Experiment gives MgCN2 (R-3m) a = 3.273, c = 14.128 Å (powder X-ray diffraction). Calculations on MgCN2 (R-3m) with GGA-PBE yield a ρ of 2.395 g/cc, a mean nearest-neighbour (NN) spacing of 1.479 angstrom, an a of 3.298 angstrom, a lattice parameter c of 14.20 angstrom and an average distance from the Mg site to its 6 nearest neighbors of 2.217 angstrom.

With HSE, we obtain for orthorhombic Nb3TaP4 (Pmm2) a calculated energy band gap of 0.00 eV.

With GGA-PBEsol, we obtain for orthorhombic Al6Ru3Ti (Amm2) (P = 20 GPa) a volume of 12.7 Å³ per atom.

Calculations on trigonal Al4Se3S (P3m1) (biaxial ε_∥ = +2.4%, (0001) plane) with PBE+D3(BJ) yield a volume of 24.6 Å³ per atom.

Calculations on monoclinic GeSi2N4 (P2_1/m) with GFN1-xTB (tight binding) yield a conduction-band effective mass of 0.98 mₑ.

With MACE-MPA-0+D3(BJ) (machine-learned potential), we obtain for monoclinic PbSiBr6 (C2) an enthalpy of formation of -0.98 eV atom⁻¹.

Calculations on tetragonal CoCuYBaO5 (P4mm) (+3% [100] uniaxial strain) with GGA-PBEsol yield a largest single-site spin moment (m_max) of 0.202 μB and an applied uniaxial stress (σ > 0 for tension) of 5.533 GPa.

Calculations on FeCoB2 (Pmc21) with GGA-PBE yield a volume of 7.9 Å³ per atom.

In experiments on unstrained BeO (rutile, P42/mnm), the density is 2.69 g/cm³ (high-temperature form, above about 2050 C). In experiments on unstrained BeO (β, P42/mnm), a = 4.75, c = 2.74 Å. With GGA-PBEsol, we obtain for tetragonal beryllium oxide (P4_2/mnm) (biaxial ε_∥ = -1%, (001) plane) an a of 4.568 angstrom, a lattice parameter c of 2.705 angstrom, a ρ of 2.944 g/cc, a mean nearest-neighbour (NN) spacing of 1.614 angstrom, a shortest O–neighbor distance in the first coordination shell of 1.614 angstrom and a maximum first-shell O–neighbour separation r_max of 1.662 angstrom.

Experiment gives FeCaOS (P63mc) at ambient pressure a volume of 17.29 Å³/atom (293 K, diffraction). With revTPSS, we obtain for orthorhombic FeCaOS (Cmc2_1) (P = 8 GPa) a volume of 15.4 Å³ per atom.

With GGA-PBEsol, we obtain for GaScO3 (R3) a volume of 11.0 Å³ per atom.

With PET-MAD-S 1.6 (machine-learned potential), we obtain for cubic technetium mononitride (Pm-3m) an enthalpy of formation of -0.13 eV atom⁻¹.

Calculations on Cd5HgSe6 (Cm) (+2.4% uniaxial strain along [100]) with GGA-PBEsol yield an a of 16.32 angstrom, a length of lattice vector b of 4.290 angstrom, a lattice parameter c of 10.15 angstrom, a ρ of 5.992 g/cc, a mean nearest-neighbour (NN) spacing of 2.641 angstrom and a shortest Se–neighbor distance in the first coordination shell of 2.638 angstrom.

With PET-OMat-S (machine-learned potential), we obtain for cubic perovskite CsCdF3 (Pm-3m) (+3% biaxial strain in the (111) plane, other dimensions held) a strain energy per atom of 11.71 meV per atom and a mean biaxial stress (tension positive) of 3.076 GPa.

Calculations on tetragonal Ge2ZrHfO6 (P4/mmm) with MACE-MPA-0 (machine-learned potential) yield a volume of 14.1 Å³ per atom.

With rev-vdW-DF2, we obtain for a sheet of GeSb2Se4 (ε_biax = -1% in plane) (remark: doubtful) an ionization potential (IP) of 5.74 eV.

Experiment gives KNbO3 (P4mm) a volume of 12.98 Å³/atom (diffraction). With GGA-PBE, we obtain for KNbO3 (P4mm) a volume of 13.4 Å³ per atom.

Calculations on HfZr2S6 (P-3m1) with r²SCAN yield a harmonic mean of the directional hole effective masses of 0.788 mₑ.

When In2S3 (I41/amd) is measured, the density is 4.63 g/cm³. With LDA, we obtain for orthorhombic indium sulfide (Imm2) a ρ of 4.431 g/cc, a mean nearest-neighbour (NN) spacing of 2.422 angstrom, an a of 3.886 angstrom, a length of lattice vector b of 11.70 angstrom, a lattice parameter c of 5.370 angstrom and a minimum In–neighbor distance d_min of 2.382 angstrom.

Calculations on hexagonal Pt5Ca (P6/mmm) (biaxial ε_∥ = +1%, (11-20) plane) with LDA yield a D(E) averaged from about 0.2 eV below to about 0.2 eV above E_F of 0.592 states/eV per atom.

With GGA-PBE, we obtain for a sheet of MnGaAlS4 (+4.5% uniaxial strain in its plane, at right angles to a shortest lattice vector) a D(E) averaged from about 0.2 eV below to about 0.2 eV above E_F of 0.239 states/eV per atom, a spin polarisation near the Fermi level of 20.12 %, a largest single-site spin moment (m_max) of 3.916 μB, a strain energy per atom of 7.516 meV per atom and an in-plane uniaxial stress (+ tensile, − compressive) of 3.220 N/m.

With PET-MAD-S 1.6+D3(BJ) (machine-learned potential), we obtain for rhombohedral BiSb3SeTe5 (R3m) (+3% [1-100] uniaxial strain) a strain energy per atom of 3.879 meV per atom and an applied uniaxial stress (σ > 0 for tension) of 1.265 GPa.

With GGA-PBE, we obtain for tetragonal TaTiCN (P4/mmm) a ρ of 10.11 g/cc, a mean nearest-neighbour (NN) spacing of 2.186 angstrom, an a of 3.092 angstrom, a lattice parameter c of 4.379 angstrom and an average distance from the Ta site to its 6 nearest neighbors of 2.187 angstrom.

With GGA-PBE, we obtain for orthorhombic PdHfSi (Pnma) (strained +0.75% in shear between [001] and [010]) a strain energy per atom of 0.282 meV per atom and a shearing stress of 0.743 GPa.